Simulation summary

Within DFT-r2SCAN, Y2Ge2O7 (P41212) is found to have a bulk modulus K of 147 GPa.
Ba2LuScH2O4 (P3_121, #152) was studied in an estimate of Ce³⁺'s light (r²SCAN+U ΔSCF and a learned potential's force constants), where its Ce(III) luminescence Stokes shift (est.) equals 0.33 eV and its estimated bandwidth of each component of the Ce³⁺ emission doublet at room temperature equals 293 meV.
Within DFT-r2SCAN, Pt8PTe7 (R3m, #160) is found to have a volumetric mass density of 11.03 g/cm3, an energy relative to competing phases of 45 meV atom⁻¹, a cohesive energy per atom of 4.42 eV atom⁻¹ and a density of states at the Fermi level of 0.45 per eV per atom.
When LaS (Fm-3m) is measured, the density is 5.75 g/cm³ (293 K) and the cohesive energy is 281 kcal/mol (298 K). Within r²SCAN+rVV10, rock-salt LaS is found to have a volumetric mass density of 5.63 g/cm3, a cohesive energy per atom of 6.12 eV atom⁻¹ and a density of states at the Fermi level of 0.574 per eV per atom.
Within DD-r²SCANH with spin-orbit coupling, chalcopyrite AgAlS2 is found to have an offset of the lowest direct gap above the band gap computed with DD-r²SCANH of 0.00 eV.
Interstitial H in Co3NiBe2Si2 (Pn-3m) was studied in DFT-r2SCAN, where its binding energy of a single interstitial H atom equals -1.30 eV, its volume change on inserting one H atom equals 3.1 Å³ and its change in total magnetic moment of the cell on adding one H atom equals 2.38 μB.
Experiment gives Nb5Si3 (I4/mcm) a formation enthalpy of -451.87 kJ/mol (298 K). hexagonal Nb5Si3 was studied in DFT-r2SCAN, where its E_f equals -0.6 eV atom⁻¹.
Within DFT-r2SCAN, ScIrTe(110) surface (F-43m, #216) (remark: on (110), C next to Ir, H to Ir and Sc) is found to have a r2SCAN final-state (FS) energy of CH4 split into neighbouring adsorbates of -0.36 eV.
C3Bi2Se2 (C2/m, #12) (no spin) was studied in DFT-r2SCAN, where its volumetric mass density equals 6.43 g/cm3, its cohesive energy per atom equals 4.77 eV atom⁻¹ and its density of states at the Fermi level equals 0.069 per eV per atom.
A neutral Cd vacancy in CdAl2SnAs4 (I-4) (Cd-rich) was studied in DFT-r2SCAN, where its E_f equals 2.9 eV.
In experiments on ZrSiO4 (I41/amd), the shear modulus is 109.3 GPa (single crystal, 295 K, Voigt-Reuss-Hill average of measured adiabatic elastic constants). In experiments on ZrSiO4 (zircon, I41/amd), the bulk modulus is 227 GPa (single crystal, 298 K, assumed K' of 6.5; data considered anomalous, high-pressure X-ray diffraction) and the Young's modulus is 195 GPa (298 K). reidite (ZrSiO4) (I4_1/a, #88) was studied in DFT-HSE06, where its Heyd–Scuseria–Ernzerhof (HSE06) bulk modulus B equals 249 GPa, its shear modulus calculated with the HSE06 hybrid functional equals 116 GPa and its modulus of elasticity (HSE06) equals 300 GPa.
CaUZr22O24N16 (Pm) was studied in r²SCANh, where its mean atomic volume equals 14 Å3/atom.